DFT results

| Formula | Space group | Case | Functional | Remark | Result | measured |
|---|---|---|---|---|---|---|
| tetragonal ScInN$_2$ | P4mm, #99 | - | SCAN | - | hole mass (harmonic mean over directions) 0.687 m_e | - |
| triclinic BaCu$_2$SiS$_3$Se | P1, #1 | on the lattice of BaCu2GeS3Se | r²SCAN | - | lowest optical phonon at the zone centre (negative if imaginary) 31.32 cm⁻¹ | - |
| CoN | F-43m | - | GGA-PBEsol | - | density of states within about 0.2 eV of the Fermi level 0.705 states/eV per atom; mean Fermi velocity 5.068 10⁵ m/s | - |
| In2Al3As3Sb2 | Imm2 | - | r²SCAN | - | volume 27 Å³/atom | - |
| orthorhombic MgZn$_2$Se$_3$ | Imm2, #44 | - | r²SCAN | - | hole mass (harmonic mean over directions) 0.367 m_e | - |
| orthorhombic Ga$_5$AlAs$_4$Sb$_2$ | Pmm2, #25 | - | r²SCAN | doubtful | mean electron effective mass 0.06 m_e | - |
| orthorhombic Cs$_2$MgZnAg$_2$Se$_4$ | C222, #21 | - | N12 | - | bulk modulus 18 GPa | - |
| tetragonal AuCu | I4$_1$/amd, #141 | - | GGA-PBEsol | - | volume 14 Å³/atom | AuCu (P4/mmm): volume 14.39 Å³/atom (diffraction) |
| LiNbO3-type ZnGeO3 | R3c | -1% uniaxial strain along [11-20] | r²SCAN | - | static dielectric constant 18 | - |
| tetragonal MgCu$_2$HfTe$_4$ | I$\bar{4}$2m, #121 | - | r²SCAN | - | lowest optical phonon at the zone centre (negative if imaginary) 45.88 cm⁻¹ | - |
| cubic TaRu$_2$Ti | Fm$\bar{3}$m, #225 | - | PET-OMAD-S (machine-learned potential) | - | longitudinal speed of sound in a polycrystal 5.261 km/s; transverse speed of sound in a polycrystal 2.522 km/s; elastic Debye temperature 343.6 K | - |
| tetragonal Ba$_2$Zn$_2$OSe$_2$F$_2$ | I4/mmm, #139 | - | r²SCAN+D4 | - | calculated band gap 2.2 eV | - |
| NaSr2LaSe4 | P2/m | -0.5% biaxial strain in the (001) plane | r²SCAN | - | lattice constant a 7.482 Å; lattice constant b 4.384 Å; lattice constant c 7.571 Å; density 4.610 g/cm³; mean distance to the nearest neighbour 3.034 Å; shortest distance from Se to its first shell of neighbours 2.992 Å | - |
| trigonal LaYCN$_2$O$_2$ | P3m1, #156 | - | SevenNet-l3i5 (machine-learned potential) | - | elastic constant C44 16.40 GPa; Poisson's ratio (Hill average) 0.380; longitudinal speed of sound in a polycrystal 5.678 km/s; transverse speed of sound in a polycrystal 2.497 km/s; elastic Debye temperature 336.4 K | - |
| trigonal Cd$_3$HgBi$_4$As$_4$ | P3m1, #156 | - | r²SCAN | - | volume 27 Å³/atom | - |
| Ba2Rh | Fm-3m | on the lattice of Sr2Rh | PET-OMat-S (machine-learned potential) | - | lowest optical phonon at the zone centre (negative if imaginary) 91.97 cm⁻¹ | - |